Calculated properties

compound & space group & system & theory & remark & volume [Å³/atom] & measured \\
\hline
LiHfNO & Pmmn, orthorhombic & - & OFR2 & - & 10.5 & - \\
Zr$_2$CSi & Pmc2$_1$, orthorhombic & - & r2SCAN meta-GGA & - & 14.7 & - \\
C54 TiSi$_2$ & Fddd, orthorhombic & -3.6% isotropic strain within the (001) plane & MACE-MPA-0 (machine-learned potential) & - & 13.2 & unstrained TiSi2 (Fddd): volume = 14.14 Å³/atom (diffraction) \\
Rb$_2$CuAuC$_4$ & Pmmm, orthorhombic & P = 1 GPa & MACE-MPA-0 (machine-learned potential) & - & 24.0 & - \\
rock-salt ZnO & Fm-3m & - & vdW-DF3-opt2 & - & 9.9 & ZnO (P63mc): volume = 11.80 Å³/atom (diffraction) \\
ZnTe & P42/mnm & - & rev-vdW-DF2 & - & 31.1 & ZnTe (F-43m): volume = 28.22 Å³/atom (diffraction) \\
NbTiGe & I4/mmm, tetragonal & - & vdW-DF-cx & - & 16.0 & - \\
MnCo$_2$FeN & P4/mmm, tetragonal & - & DFT-LDA & - & 9.7 & - \\
ordered Al$_{1.5}$In$_{0.5}$S$_3$ & Cm, monoclinic & +3% isotropic strain within the (001) plane & SCAN+rVV10 & - & 26.1 & - \\
CuAgPb$_2$N$_2$O$_2$ & Pm, monoclinic & - & r2SCAN meta-GGA & - & 17.9 & - \\
SnO$_2$ & P3$_2$21, trigonal & - & r2SCAN meta-GGA & - & 16.7 & SnO2 (P42/mnm): volume = 11.91 Å³/atom (diffraction) \\
Sc$_3$Zr$_3$Ru$_3$CuPt$_2$ & Imm2, orthorhombic & - & N12 & - & 17.0 & - \\
Zn$_3$Al$_3$SbAs$_2$Se$_3$ & Cm, monoclinic & - & DFT (PBEsol) & - & 23.6 & - \\
BaSrZn$_2$SiSn & P3m1, trigonal & - & r2SCAN+SOC & - & 27.7 & - \\
HfTeSe & C2/m, monoclinic & -0.75% isotropic strain within the (100) plane & r2SCAN+D3(BJ) & - & 28.0 & - \\
Mg$_2$Cu$_3$Si & R$\bar{3}$m, rhombohedral & - & r2SCAN+D3(BJ)-ATM & - & 13.8 & - \\
Sr$_2$Ca$_2$Bi$_2$S & I4/mmm, tetragonal & - & PET-MAD-S 1.6 (machine-learned potential) & - & 34.4 & - \\
Mn3Ir & Pm-3m & - & optB86b-vdW & - & 11.6 & - \\
SnSi$_2$ & I$\bar{4}$m2, tetragonal & +2% isotropic strain within the (001) plane & r2SCAN meta-GGA & - & 25.2 & - \\
antiperovskite Co$_4$N & - & -2% [111] uniaxial strain & DFT (PBEsol) & - & 9.8 & - \\
MgAgI3 & R-3 & - & r2SCAN meta-GGA & - & 35.0 & - \\
CaMg2H6 & P4/mmm & - & r2SCAN meta-GGA & - & 11.7 & - \\
Ba2CuAgGe6 & Amm2 & - & DFT-LDA & - & 20.8 & - \\
Cs$_2$LaAgI$_6$ & P$\bar{3}$m1, trigonal & - & PET-MAD-S 1.6 (machine-learned potential) & - & 45.1 & - \\
ZrTa7 & P4/mmm & - & HISS & - & 18.7 & - \\
ordered AlP$_{0.5}$As$_{0.5}$ & P3m1, trigonal & - & optB86b-vdW & - & 21.9 & - \\
RbGaGeBrCl$_5$ & P1, triclinic & - & MACE-MPA-0 (machine-learned potential) & - & 32.9 & - \\
La6N2O2SeS3 & Cm & - & DFT (PBEsol) & - & 22.7 & - \\
Sr$_2$CrNbO$_6$ & C2/m, monoclinic & - & DFT (PBEsol) & not the ground state & 12.0 & - \\
Zr$_3$Ti$_6$CN$_2$ & C2/m, monoclinic & - & PET-OMat-S (machine-learned potential) & - & 15.4 & - \\
SrPd$_2$Sb & R$\bar{3}$m, rhombohedral & - & DFT (PBEsol) & - & 23.2 & - \\
LaNi$_2$PN & Cmcm, orthorhombic & - & r2SCAN meta-GGA & - & 13.7 & - \\